Simulation summary

ZnGa2GeAs4 in #121 / r²SCAN+rVV10 / crystallographic density Dx: 5.35 g/cm3 / E_compound − E_competing phases: 2 meV atom⁻¹ / cohesive energy: 3.33 eV per atom
KTa2Mo2Si8N16 in #38 / r2SCAN / bulk modulus B0: 98 GPa
RhSn12Ge2SbO32 in #69 / HSE06 / calculated electronic band gap: 1.77 eV
Cs2Sc6S9 in #162, face: (2 -1 4) / r²SCAN+rVV10, with faces that a learned potential relaxed and DFT didn't / E_form of a 5 nm particle from MLFF-relaxed slabs not re-relaxed in DFT: -2.000 eV per atom
W2Si in I4/mcm / r2SCAN / bulk modulus B0: 299 GPa
(221) Tl7ReP8O16F16 surface in #12 / r²SCAN+rVV10 (remark: perhaps lowered by a distortion) / surface energy γ: 0.27 J m⁻²
Hf2V2WO12 in #60 / HSE06 / calculated electronic band gap: 4.69 eV
(11-22) AlMo3Si2ON8H3 surface in #156 / r²SCAN+D4 (remark: may be polar) / surface energy γ: 2.93 J m⁻²
La4Ga6O15 in #46 / r2SCAN / E_form: -2.78 eV per atom
Cu2GaAlO4 in #164 / r2SCAN / electron DOS mass: 0.59 m0 / density of states effective mass of holes mdh: 23.37 m0 / minimum interband spacing to the next-higher band over near-edge electron states: 1.61 eV / lightest principal electron mass: 0.45 m0 / electron effective mass in the heaviest direction: 0.69 m0 / splitting between the spin-up and spin-down conduction band minima: 0.00 eV
wadsleyite (Mg2SiO4) in Imma, (001) surface / r2SCAN / ionization potential (IP): 6.95 eV
(110) Gd3AuO6 surface in #2 / r2SCAN / surface energy γ: 0.86 J m⁻²
Hf8Ge7Te8 in #115, NM calculation / r2SCAN / E_form: -0.69 eV per atom
iron orthosilicate in #148 / r²SCAN+U / V/N: 13.1 A^3/atom [experimental value: Fe2SiO4 (Pnma): volume = 10.78 Å³/atom (296 K, diffraction)]
Ni4IrPd3 in #123 / r2SCAN / bulk modulus B0: 204 GPa
CuBS2 in #92 / r²SCAN+rVV10 / total magnetic moment per atom: 0.00 μB/atom
rubidium metatitanate in #12 / r2SCAN / V/N: 20.3 A^3/atom
Na2BaGeTe4 in I-42m, (211) surface / r²SCAN+rVV10 / surface energy γ: 0.39 J m⁻²
high-pressure vanadyl pyrophosphate / HSE06 / calculated electronic band gap: 3.63 eV
(010) zirconium monosulfide surface in #12 / r2SCAN / work function φ: 3.43 eV
PbZn(BO3)2 in #13 / r²SCAN+rVV10 / crystallographic density Dx: 6.41 g/cm3 / E_compound − E_competing phases: 24 meV atom⁻¹ / cohesive energy: 5.42 eV per atom
LiCoC4O4 in #215 / r2SCAN / shear modulus: 3 GPa / modulus of elasticity in tension: 10 GPa
NaSr2SbO4 in #31 / r2SCAN / shear modulus: 38 GPa / modulus of elasticity in tension: 97 GPa
(102) SnTe3 surface in #123 / r²SCAN+rVV10 (remark: perhaps lowered by a distortion) / surface energy γ: 0.30 J m⁻²